Computed values

formula; space group; system; method; cell volume per atom [Å³/atom]; experimental value
rhombohedral ZrMgAs2; R-3m; -; PBEsol; 20; -
Au4SnSb; R3; -; r2SCAN; 21; -
alpha-PbO2-type TiO2; -; under 6 GPa pressure; rigid-ion Morse (force field); 10; TiO2 (P42/mnm) at ambient pressure: volume 10.41 Å³/atom (diffraction)
trigonal Sn2C3Si3; P3m1; -; MACE-MPA-0 (machine-learned potential); 16; -
2H-CuGaO2; P63/mmc; -; MACE-MPA-0 (machine-learned potential); 11; CuGaO2 (R-3m): volume 11.32 Å³/atom (diffraction)
orthorhombic Ni5CoPtMn; Pmmm; -; PBEsol; 11; -
CsLuMn2O6; P-6m2; at 3 GPa; PBE; 13; -
tetragonal Mo4YN5; P4/mmm; -3% uniaxial deformation along [001]; PET-OMAD-S (machine-learned potential); 18; -
rhombohedral TiSiC2; R3m; -0.8% uniaxial deformation along [0001]; r²SCAN+D3(BJ)-ATM; 12; -
wurtzite InAs; P63mc; -; GFN1-xTB (tight binding); 28; InAs (F-43m): volume 27.79 Å³/atom (diffraction)
rhombohedral InB3N2As2; R3m; -; r2SCAN; 12; -
3C-SiC; F-43m; -; LDA; 10; volume 10.35 Å³/atom (diffraction)
anti-CdCl2-type Cs2O; R-3m; +1.2% biaxial strain in the (0001) plane; PBEsol; 34; unstrained Cs2O (R-3m): volume 33.10 Å³/atom (diffraction)
wurtzite GaN; -; -; r2SCAN; 12; volume 11.52 Å³/atom (diffraction)
aragonite (CaCO3); -; -; PET-OMat-S (machine-learned potential); 12; volume 11.35 Å³/atom (diffraction)
Co2Ag3Cu11; P3m1; -; EAM (force field); 13; -
α-quartz SiO2; -; -1% uniaxial deformation along [11-20]; Vashishta (force field); 13; unstrained SiO2 (P3221): volume 12.54 Å³/atom (diffraction)
cubic SrTiO3; Pm-3m; +2% uniaxial strain along [110]; PBE; 12; unstrained SrTiO3 (Pm-3m): volume 11.85 Å³/atom (diffraction)
rhombohedral Sn2Co3S2; R-3m; moments aligned ferromagnetically; PBE; 16; Sn2Co3S2 (R-3m): volume 15.54 Å³/atom (diffraction)
orthorhombic Co9Fe; Amm2; under 1.5 GPa pressure; EAM (force field); 11; -
tetragonal BiMgLi2; P4/mmm; -; r2SCAN; 21; -
AgIn; P-6m2; +2.25% uniaxial strain along [11-20]; r2SCAN; 21; -
D022 NbAl3; I4/mmm; -; PBEsol; 16; -
trigonal AlIn2As3; P-3m1; -; PBEsol; 21; -